Simulation summary

compound	space group	system	functional	remark	result	experiment
Zn4Si3GeN8	P1	-	r²SCAN	-	average high-frequency dielectric constant 4.774; n_∞ (orientational average) 2.185	-
Cu3InO2	R-3m	-	WC	-	formation enthalpy -0.38 eV atom⁻¹	-
wurtzite indium nitride(11-20)	P63mc	3.6 Å thick film	GGA-PBE	-	surface energy γ 1.05 J/m^2	-
BiSrO2Br(100)	Cmcm	8.8 Å thick film	GGA-PBE	-	IP 5.69 eV	-
Zn4Be2TeS2Se3	Cm	-	GGA-PBEsol	-	electron effective mass m* 0.17 m0	-
platinum	Fm-3m	-	PET-OMAD-S (machine-learned potential)	-	mean atomic volume 15.0 Å^3/atom	volume 15.09 Å³/atom (diffraction)
Ni2CoRuSi8	P2/m	-	GGA-PBE	-	electronic density of states near the Fermi level (within about 0.4 eV) 0.283 states/eV per atom	-
cadmium metastannate	C2/m	-	HSE	-	computed bandgap energy 2.39 eV	CdSnO3 (Pnma): optical gap 3.0 eV (at an unstated temperature)
NbBi2Y4SbO14	C2/m	-	PW91	-	computed bandgap energy 1.94 eV	-
hafnium titanate(010)	P21/m	7.7 Å thick film	HSE03	-	IP 8.35 eV	-
IrRu	C2/m	-	LDA	-	electronic density of states near the Fermi level (within about 0.2 eV) 0.898 states/eV per atom; mean Fermi speed 6.599 10⁵ m/s	-
Ta2Nb2SeS3Te4	-	sheet	GGA-PBE	-	formation enthalpy -0.72 eV atom⁻¹	-
ZnHg2Te3	C2	gold on the mercury site (AuHg), sublattice concentration 1/8	GGA-PBE	-	lattice constant a 7.457 Å; cell length b 4.832 Å; c 10.26 Å; average distance from the impurity site to the 2 nearest atoms 2.671 Å; volume change per atom -2.383 %	-
D019 Ir3W(0001)	-	8.8 Å thick film	MACE-MPA-0 (machine-learned potential)	-	surface energy γ 2.50 J/m^2	-
ZnCdS2	P-4m2	gallium on the cadmium site (GaCd), sublattice concentration 1/8	GGA-PBEsol	-	computed widest gap in the density of states around E_F 1.299 eV; computed E_gap (HOMO-LUMO) 0.000 eV	-
MoTiS4	P-6m2	hafnium on the titanium site (HfTi), sublattice concentration 1/4	LDA	-	electronic density of states near the Fermi level (within about 0.4 eV) 0.216 states/eV per atom	-
spinel zinc orthostannate	-	neutral oxygen vacancy (VO), 28-atom supercell	r²SCAN	-	average nearest-neighbor outward relaxation at the defect site 0.045 Å; largest displacement of a host atom 0.219 Å	-
Cd4S2SeTe(010)	Cm	8.6 Å thick film	GGA-PBEsol	-	surface energy γ 0.28 J/m^2	-
antifluorite magnesium stannide(110)	Fm-3m	11.9 Å thick film	WC	doubtful: it includes the strain energy of another functional's geometry	surface energy γ 0.69 J/m^2	-
Sn2Si3Ge5	Cm	aluminum on the silicon site (AlSi) (site 1 of 2), sublattice concentration 1/9	r²SCAN	-	lattice constant a 7.063 Å; cell length b 20.47 Å; c 4.072 Å; average distance from the impurity site to the 4 nearest atoms 2.469 Å; volume change per atom 0.716 %	-
1T-palladium ditelluride(10-10)	-	10.6 Å thick film	GGA-PBE	-	surface energy γ 0.32 J/m^2	-
Ca2SrF6	-	(110) film, ~10 Å thick ({111} of the parent cubic lattice), outermost F replaced by Cl	GGA-PBE	-	average nearest-neighbour interatomic distance 2.488 Å; distance between the outermost atomic planes 9.648 Å; substituent–host NN distance in the slab 2.720 Å	-
PdHfSi(010)	Pnma	9.7 Å thick film	HSE03	doubtful: the step to a band edge, which was taken from another method's bands, may not hold here	electron work function 4.48 eV	-
AgNi(10-10)	R-3m	4.7 Å thick film	LDA	-	electronic density of states near the Fermi level (within about 0.2 eV) 1.427 states/eV per atom	-